When hexagonal soda ash (-1.5% (0001) biaxial strain) is calculated with DFT-r2SCAN, the volume is 11.9 Å³/atom. As measured, unstrained Na2CO3 (C2/m) has a volume of 11.39 Å³/atom (110 K, diffraction).
We ran MACE-MPA-0 (machine-learned potential) on GeOs2PY in I4mm and found that its elastic constant C44 is 49.86 GPa, its Poisson's ratio (Hill average) is 0.313, its longitudinal speed of sound in a polycrystal is 4.698 km/s, its transverse speed of sound in a polycrystal is 2.449 km/s and its elastic Debye temperature is 318.0 K.
When Cd5Mg2Te7 in R3m (+1.5% (0001) biaxial strain) is calculated with DFT-PBEsol, the hole mass (harmonic mean over directions) is 0.219 m_e, the energy relative to the unstrained cell is 3.046 meV/atom and the mean in-plane stress, positive in tension is 1.018 GPa.
When CF2Sc2 in R-3m is calculated with MGGAC, the electron effective mass is 0.69 m_e.
We ran DFT-PBEsol on TaTi3V6W2 in R-3m (ordered, space group R-3m, 12% unlike pairs) and found that its volume is 15.0 Å³/atom.
When Co2MnGa in Pm-3m is calculated with PET-OMat-S (machine-learned potential), the volume is 11.7 Å³/atom.
We ran rMS-RPBEl on Lu2C in P-3m1 and found that its volume is 21.3 Å³/atom.
When Sb4SiTe7 in P-3m1 is calculated with DFT-HSE06, the calculated smallest direct gap is 0.549 eV.
When C4H6N2S2Sn in Pmmn (2 GPa) is calculated with r²SCAN+D3(BJ), the volume is 12.2 Å³/atom. In the lab, C4H6N2S2Sn (Pmmn) at ambient pressure shows a volume of 13.92 Å³/atom (174 K, diffraction).
When C7H7Cl2CuN7 in P-1 (1.5 GPa) is calculated with rVV10 (remark: doubtful: the cell isn't fully relaxed), the magnetic moment is 0.04 μB/atom.
When ErNbO6Pb2 in Fm-3m is calculated with DFT-r2SCAN, the volume is 14.5 Å³/atom.
When Au2AgCu2Zn2 in C2/m is calculated with PET-OMAD-S (machine-learned potential), the shear modulus (Hill average) is 26.99 GPa, the Young's modulus (Hill average) is 75.84 GPa, the Poisson's ratio (Hill average) is 0.405, the longitudinal speed of sound in a polycrystal is 3.662 km/s, the transverse speed of sound in a polycrystal is 1.462 km/s and the elastic Debye temperature is 203.3 K.
We ran DFT (LDA) on Au3NbS3Se in R3m (at the lattice parameters of Ag3NbS3Se) and found that its calculated smallest direct gap is 1.230 eV.
When CdF4H2 in Fddd is calculated with PET-MAD-S 1.6 (machine-learned potential), the bulk modulus is 71 GPa.
When As6Ga3In4Sb in R3m is calculated with DFT-PBEsol, the formation energy is -0.19 eV/atom.
When MoZrNbN2 in R3m (on the lattice of HfZrNbN2) is calculated with BEEF-vdW, the density of states within about 0.2 eV of the Fermi level is 0.475 states/eV per atom.